YNaSe2 (P-3m1)
functional: r²SCANh
calculated band gap: 2.79 eV

B<sub>4</sub>PAsSb<sub>2</sub> (Pmm2), at 2 GPa
functional: DFT-LDA
calculated band gap: 0.27 eV

YSF (P4/nmm)
functional: HSE06 hybrid DFT
calculated band gap: 3.10 eV

Ru<sub>3</sub>Ga (I4/mmm), on the lattice of Mn3Ga
functional: LAK
calculated band gap: 0.00 eV

SrAuAg (P-1)
functional: r2SCAN meta-GGA
calculated band gap: 0.00 eV

In<sub>4</sub>GeS<sub>3</sub> (I4/mmm), +2% uniaxial strain along [100]
functional: HSE06 hybrid DFT
calculated band gap: 0.00 eV

Sc<sub>4</sub>As<sub>3</sub>S (Cmmm), +1% biaxial strain in the (001) plane
functional: MS-PBEl
calculated band gap: 0.00 eV

Ca<sub>2</sub>Au<sub>2</sub>AsP (Cm)
functional: HISS
calculated band gap: 0.00 eV

LaAu<sub>2</sub>Pb<sub>2</sub> (I4/mmm)
functional: HSEsol
calculated band gap: 0.00 eV

ordered Mg<sub>0.5</sub>Zn<sub>0.5</sub>O (R3m), +2.4% biaxial strain in the (10-10) plane
functional: DFT-LDA
calculated band gap: 1.50 eV
expt.: Mg0.5Zn0.5O (alloy): band gap = 4.5 eV (film, metastable solid solution)

AlP (P4<sub>2</sub>/mnm), +3% biaxial strain in the (100) plane, other dimensions held
functional: HSE06 hybrid DFT
calculated band gap: 2.37 eV
expt.: unstrained AlP (phase not stated): band gap = 2.45 eV (approximate)

BaCu2Al (P63/mmc)
functional: r2SCAN meta-GGA
calculated band gap: 0.00 eV

CdCl2 (P42/mnm)
functional: DFT-LDA
calculated band gap: 2.10 eV
expt.: CdCl2 (R-3m): band gap = 6.4 eV (single crystal, near-normal-incidence reflectance)

V2GaC (P63/mmc), -1.5% biaxial strain in the (0001) plane
functional: GGA-PBEsol
calculated band gap: 0.00 eV

ordered Hf<sub>0.5</sub>Zr<sub>0.5</sub>S<sub>2</sub> (C2/m), -1.5% uniaxial strain along [010]
functional: HSE12s
calculated band gap: 1.57 eV

Ti<sub>3</sub>CN<sub>2</sub> (P-3m1)
functional: DFT-LDA
calculated band gap: 0.00 eV

KSnHI<sub>2</sub> (P2<sub>1</sub>/m)
functional: rVV10
calculated band gap: 2.18 eV

LaAuIn<sub>5</sub> (P4/mmm)
functional: HSE06 hybrid DFT
calculated band gap: 0.00 eV

SrPd<sub>2</sub>P<sub>4</sub> (I4/mmm)
functional: r²SCAN-L
calculated band gap: 0.00 eV

WCr<sub>5</sub> (Cmmm)
functional: TM
calculated band gap: 0.00 eV

zircon-type LuPO<sub>4</sub> (I4<sub>1</sub>/amd)
functional: sX-LDA
calculated band gap: 7.75 eV
expt.: optical gap = 8.6 eV (host exciton creation energy)

CaIn<sub>2</sub>O<sub>4</sub> (Fd-3m), -2.4% biaxial strain in the (001) plane
functional: HSE06 hybrid DFT
calculated band gap: 3.57 eV
expt.: unstrained CaIn2O4 (orthorhombic, Pnma): band gap = 3.88 eV (powder, diffuse reflectance)

BeZn<sub>3</sub>Te<sub>4</sub> (R3m), +4.5% shear strain between [1-100] and [0001]
functional: HSE06 hybrid DFT
calculated band gap: 2.50 eV

ScNaSSe (R3m)
functional: vdW-DF-cx
calculated band gap: 1.60 eV